First-principles data

Compound; Space group; Case; measured; Functional; Remark; Result
Sn5Ge; Cm; biaxial ε∥ = +1.2%, (010) plane; -; DFT-PBEsol; -; volume 33.2 Å3/atom
CaBaZr2O6; P4/mmm; -; -; PBE0@PBE; -; theoretical band gap 5.78 eV
BeGeP2; I-42d; ε = +3% along [001], all other strain components zero; -; HSE06@PBE; -; theoretical band gap 1.49 eV
Cu2ZnSnO4; P-3m1; -; -; PBE+U; doubtful: the smearing may have much effect on the result; net magnetization 0.00 μB per atom
AlInO3; R-3; -; -; DFT-r2SCAN; -; hole effective mass (harmonic mean over directions) 2.197 m_0
Zr2PtCu; P4/mmm; -; -; EAM (force field); -; "C44 68.56 GPa; Poisson's ratio (Voigt–Reuss–Hill average) 0.368; polycrystalline longitudinal sound velocity 4.231 km s⁻¹; polycrystalline shear wave velocity 1.934 km s⁻¹; θD from elastic constants 247.6 K"
Ga3AlP4; P3m1; [0001] axis strained uniaxially by -2%; -; GFN1-xTB (tight binding); -; volume 22.0 Å3/atom
diamond (carbon); -; -; volume = 5.67 Å³/atom (313 K, diffraction); DFT (LDA); -; volume 5.5 Å3/atom